Si, (111)-oriented surface, 12.6 Å film, hydrogen-capped by GGA-PBEsol → electron affinity 3.87 eV
beta-Ga₂O₃, (100)-oriented surface, 11.9 Å film by LDA → electron affinity 5.23 eV [measured: electron affinity = 4 eV (single crystal, (100) face, photoemission spectroscopy)]
SnSi2 (space group Imm2), (010) surface, 12.4 Å film, hydrogen-capped by WC → electron affinity 3.85 eV
B3 MgO, (110)-oriented surface, 6.4 Å film by GGA-PBE → electron affinity 2.56 eV [measured: MgO (Fm-3m): electron affinity = 1 eV]
HfPtSSe₃ (space group No. 8), two-dimensional (2D) nanosheet, 1 layer by GGA-PBEsol (remark: doubtful) → electron affinity 4.80 eV
BiCaFS₂ (space group No. 129), two-dimensional (2D) nanosheet, 1 layer by PBEsol+D3(BJ) → electron affinity 4.30 eV
O₇Sc₂SiTi (space group No. 8), (010)-oriented surface, 4.3 Å film by GGA-PBEsol → electron affinity 2.13 eV
InGa2Te3, sheet by HSE03 → electron affinity 3.62 eV
BiBr₄I₂Sb, two-dimensional (2D) nanosheet by GGA-PBEsol → electron affinity 4.08 eV
InN₄Sc₃ (space group No. 166), (112̄0)-oriented surface, 6.4 Å film by WC → electron affinity 2.80 eV
CaCdF₄ (space group No. 123), (101)-oriented surface, 6.4 Å film by PBE0@PBE → electron affinity 3.01 eV
BiSbSe₂Te (space group No. 160), two-dimensional (2D) nanosheet, 3 layers by LDA → electron affinity 5.10 eV
GaIn₄P₅ (space group No. 160), (112̄0)-oriented surface, 4.1 Å film by r²SCAN+D3(BJ)-ATM → electron affinity 3.56 eV
AlAs₂In₂P (space group No. 8), (010)-oriented surface, 6.2 Å film by HSE → electron affinity 4.53 eV
AlInO₃ (space group No. 161), (112̄0)-oriented surface, 10.3 Å film by LDA → electron affinity 5.22 eV
zinc-blende CSi, (110)-oriented surface, 15.5 Å film, hydrogen-capped by HSE06@PBE → electron affinity 3.03 eV
SbScSe₂Te (space group No. 160), two-dimensional (2D) nanosheet, 1 layer by r²SCAN (remark: doubtful) → electron affinity 5.09 eV
SSbScTe₂, two-dimensional (2D) nanosheet by r²SCAN (remark: doubtful) → electron affinity 3.18 eV
MoSe₂Te₂W (space group No. 6), two-dimensional (2D) nanosheet, 3 layers by LDA (remark: doubtful) → electron affinity 4.10 eV
Hg₃SeTe₂ (space group No. 156), (112̄0)-oriented surface, 6.8 Å film by GGA-PBEsol → electron affinity 4.34 eV
O₂Ti (space group No. 180), (112̄0)-oriented surface, 9.5 Å film by r²SCAN → electron affinity 4.16 eV [measured: O2Ti (rutile, P42/mnm): electron affinity = 4 eV]
InGaS3 (space group Cm), (010) surface, 7.7 Å film by GGA-PBEsol → electron affinity 4.44 eV
CdTe, (110)-oriented surface, 4.7 Å film by LAK → electron affinity 3.35 eV [measured: CdTe (F-43m): electron affinity = 4.5 eV (300 K)]
rhombohedral BiI₃ (space group No. 148), two-dimensional (2D) nanosheet, 1 layer by HSE → electron affinity 3.76 eV